According to PBEsol, WAs2 (I4/mmm) has a density of 10.46 g/cm³, a mean distance to the nearest neighbour of 2.654 Å, a lattice constant a of 3.096 Å, a lattice constant c of 11.05 Å and a mean distance from the As site to its 10 nearest neighbours of 2.934 Å.
According to PBEsol, B20 MnSi (P213) (+1% biaxial strain in the (001) plane) has a density of 6.082 g/cm³, a mean distance to the nearest neighbour of 2.268 Å, a shortest distance from Si to its first shell of neighbours of 2.268 Å, a longest distance from Si to its first shell of neighbours of 2.790 Å and a strain normal to the (001) plane of -0.539 %. Experiment gives unstrained MnSi (P213) a density of 5.9 g/cm³ (given as specific gravity).
At the PBE+D3(BJ) level, Hf2SeTe3 (P3m1) shows a density of 8.134 g/cm³, a mean distance to the nearest neighbour of 2.819 Å, a lattice constant a of 3.792 Å, a lattice constant c of 13.42 Å and a mean distance from the Hf site to its 6 nearest neighbours of 2.838 Å.
At the PBEsol level, FeCoNi (Imm2) shows a density of 9.005 g/cm³, a mean distance to the nearest neighbour of 2.442 Å, a lattice constant a of 2.442 Å, a lattice constant b of 3.515 Å, a lattice constant c of 7.452 Å and a mean distance from the Ni site to its 12 nearest neighbours of 2.471 Å.
According to r2SCAN, SnGe4C (P21) has a density of 5.828 g/cm³, a mean distance to the nearest neighbour of 2.190 Å, a lattice constant a of 6.635 Å, a lattice constant b of 6.264 Å, a lattice constant c of 6.659 Å and a β of the conventional cell of 119.8 °.
According to PBEsol, Nb2CoCu (P4/mmm) has a density of 8.915 g/cm³, a mean distance to the nearest neighbour of 2.652 Å, a lattice constant a of 4.353 Å, a lattice constant c of 3.031 Å and a mean distance from the Nb site to its 8 nearest neighbours of 2.652 Å.
According to PBEsol, Cs2InScH6 (Fm-3m) has a density of 3.905 g/cm³, a mean distance to the nearest neighbour of 2.302 Å, a lattice constant a of 9.021 Å and a mean distance from the Sc site to its 6 nearest neighbours of 2.018 Å.
According to PBEsol, Cu3Au-type PtNi3 has a density of 13.21 g/cm³, a mean distance to the nearest neighbour of 2.545 Å, a lattice constant a of 3.600 Å and a mean distance from the Ni site to its 12 nearest neighbours of 2.545 Å. Experimentally, it has a = 3.646 Å (295 K).
At the PBE level, NbW (I41/amd) shows a density of 13.57 g/cm³, a mean distance to the nearest neighbour of 2.802 Å, a lattice constant a of 6.468 Å and a lattice constant c of 6.474 Å.
At the r2SCAN level, CaAl2HfO6 (R32) shows a density of 6.260 g/cm³, a mean distance to the nearest neighbour of 1.930 Å, a lattice constant a of 5.199 Å, a lattice constant c of 12.53 Å and a mean distance from the Ca site to its 12 nearest neighbours of 2.616 Å.
According to PBE, Ta2NbCN2 (Cm) (Cm order with 67% unlike pairs) has a density of 11.61 g/cm³, a mean distance to the nearest neighbour of 2.098 Å, a lattice constant a of 10.52 Å, a lattice constant b of 5.875 Å, a lattice constant c of 5.302 Å and a β of the conventional cell of 120.2 °.
According to rev-vdW-DF2, 1T-tungsten disulfide (P = 1 GPa) has a density of 7.843 g/cm³, a mean distance to the nearest neighbour of 2.426 Å and a shortest distance from W to another atom of 2.426 Å. Experiment gives WS2 (tungstenite, hexagonal, P63/mmc) at ambient pressure a density of 7.5 g/cm³ (283 K).
According to PBEsol, cubic perovskite barium stannate has a density of 7.201 g/cm³, a mean distance to the nearest neighbour of 2.232 Å, a lattice constant a of 4.123 Å and a mean distance from the Ba site to its 5 nearest neighbours of 2.916 Å. Experimentally, BaSnO3 (Pm-3m) has a density of 7.24 g/cm³ (cubic, 298 K) and a = 4.11 Å (cubic).
According to PBEsol, zirconium titanate (P-4m2) has a density of 5.403 g/cm³, a mean distance to the nearest neighbour of 1.986 Å, a lattice constant a of 3.483 Å, a lattice constant c of 5.147 Å and a mean distance from the Zr site to its 4 nearest neighbours of 2.015 Å. Experimentally, ZrTiO4 (orthorhombic, Pbcn) has a density of 5.15 g/cm³ (theoretical density from unit cell).
According to PBEsol, zinc telluride (R3m) has a density of 5.734 g/cm³, a mean distance to the nearest neighbour of 2.627 Å, a lattice constant a of 4.293 Å, a lattice constant c of 10.51 Å and a shortest distance from Zn to another atom of 2.627 Å. When ZnTe (sphalerite type, F-43m) is measured, the density is 5.641 g/cm³ (298 K, X-ray diffraction).
According to r2SCAN, tantalum monoxide (Pm-3m) has a density of 13.16 g/cm³, a mean distance to the nearest neighbour of 2.104 Å, a lattice constant a of 4.208 Å and a mean distance from the Ta site to its 4 nearest neighbours of 2.104 Å.
At the r2SCAN level, copper thiophosphate (Pc) shows a density of 4.071 g/cm³, a mean distance to the nearest neighbour of 2.150 Å, a lattice constant a of 6.002 Å, a lattice constant b of 7.078 Å, a lattice constant c of 6.732 Å and a β of the conventional cell of 93.59 °.
According to PBE, ZnAl2Se4 (Fd-3m) has a density of 4.727 g/cm³, a mean distance to the nearest neighbour of 2.515 Å, a lattice constant a of 10.69 Å and a mean distance from the Al site to its 6 nearest neighbours of 2.577 Å. Experiment gives it a density of 4.84 g/cm³ (spinel, metastable high-pressure phase, X-ray density) and a = 10.61 Å (spinel, high-pressure phase, made at 4.5 GPa and 400 C).
At the PBE level, Li2Zn (R3m) shows a density of 2.657 g/cm³, a mean distance to the nearest neighbour of 2.797 Å, a lattice constant a of 2.847 Å and a mean distance from the Zn site to its 12 nearest neighbours of 2.822 Å.
According to r2SCAN, ZrNb2CN2 (P3m1) has a density of 7.709 g/cm³, a mean distance to the nearest neighbour of 2.228 Å, a lattice constant a of 3.182 Å, a lattice constant c of 7.788 Å and a mean distance from the Zr site to its 6 nearest neighbours of 2.295 Å.
According to PBEsol, In3AlSb4 (R3m) has a density of 5.357 g/cm³, a mean distance to the nearest neighbour of 2.761 Å, a lattice constant a of 4.551 Å, a lattice constant c of 44.52 Å and a mean distance from the Sb site to its 4 nearest neighbours of 2.786 Å.
At the rev-vdW-DF2 level, InB3N4 (Pmm2) shows a density of 3.699 g/cm³, a mean distance to the nearest neighbour of 1.526 Å, a lattice constant a of 2.690 Å, a lattice constant b of 6.613 Å, a lattice constant c of 5.130 Å and a mean distance from the In site to its 3 nearest neighbours of 1.889 Å.
At the r2SCAN level, molybdenum tetraboride (Immm) shows a density of 5.432 g/cm³, a mean distance to the nearest neighbour of 1.861 Å, a lattice constant a of 2.966 Å, a lattice constant b of 4.976 Å, a lattice constant c of 5.765 Å and a mean distance from the Mo site to its 12 nearest neighbours of 2.282 Å. In the lab, MoB4 (hexagonal) shows a density of 6.18 g/cm³ (theoretical density).
According to r2SCAN, CdMg4S5 (R3m) has a density of 2.654 g/cm³, a mean distance to the nearest neighbour of 2.456 Å, a lattice constant a of 4.040 Å, a lattice constant c of 49.12 Å and a mean distance from the Mg site to its 4 nearest neighbours of 2.454 Å.
At the PBE level, FeMnNi (I4mm) (remark: not the ground state) shows a density of 8.469 g/cm³, a mean distance to the nearest neighbour of 2.441 Å, a lattice constant a of 2.441 Å, a lattice constant c of 11.15 Å and a mean distance from the Mn site to its 14 nearest neighbours of 2.640 Å.
According to r2SCAN, pyrochlore AgTaO3 (Fd-3m) (-2.4% biaxial strain in the (110) plane) has a density of 8.135 g/cm³, a mean distance to the nearest neighbour of 2.076 Å, a shortest distance from O to its first shell of neighbours of 1.945 Å, a longest distance from O to its first shell of neighbours of 2.018 Å and a strain normal to the (110) plane of 2.145 %. When unstrained AgTaO3 (perovskite type) is measured, the density is 9.244 g/cm³ (X-ray cell volume).
According to PBE, In2GaAlS6 (P-6m2) has a density of 4.016 g/cm³, a mean distance to the nearest neighbour of 2.461 Å, a lattice constant a of 3.998 Å, a lattice constant c of 15.50 Å and a mean distance from the S site to its first shell of neighbours of 2.497 Å.
According to r2SCAN, Zn2SeS (P-4m2) has a density of 4.763 g/cm³, a mean distance to the nearest neighbour of 2.372 Å, a lattice constant a of 3.906 Å, a lattice constant c of 5.526 Å and a mean distance from the Zn site to its 4 nearest neighbours of 2.393 Å.
According to PBEsol, Ga6NP2As3 (P3m1) has a density of 5.009 g/cm³, a mean distance to the nearest neighbour of 2.289 Å, a lattice constant a of 3.821 Å, a lattice constant c of 18.85 Å and a mean distance from the Ga site to its first shell of neighbours of 2.341 Å.
According to rev-vdW-DF2, PbGe2C (P3m1) has a density of 7.518 g/cm³, a mean distance to the nearest neighbour of 2.215 Å, a lattice constant a of 3.243 Å, a lattice constant c of 8.841 Å and a mean distance from the Pb site to its first shell of neighbours of 2.896 Å.
At the r2SCAN+rVV10 level, As4S3Te3 (C2/m) shows a density of 5.183 g/cm³, a mean distance to the nearest neighbour of 2.572 Å, a lattice constant a of 19.96 Å, a lattice constant b of 3.842 Å, a lattice constant c of 6.523 Å and a β of the conventional cell of 94.36 °.
At the PBE+D3(BJ) level, ZrSSe (P3m1) shows a density of 4.879 g/cm³, a mean distance to the nearest neighbour of 2.595 Å, a lattice constant a of 3.681 Å, a lattice constant c of 5.868 Å and a mean distance from the Zr site to its 6 nearest neighbours of 2.618 Å.